Computed values

HSE06 run on tetragonal SrSnO3, ε_biax = -3% in the (001) plane finished: atomic volume = 12.7 Å³ per atom; vs expt.: unstrained SrSnO3 (Pnma): volume = 13.13 Å³/atom (diffraction)
r2SCAN+rVV10 run on Ta3Pt intermetallic (#65), at p = 8 GPa finished: atomic volume = 16.6 Å³ per atom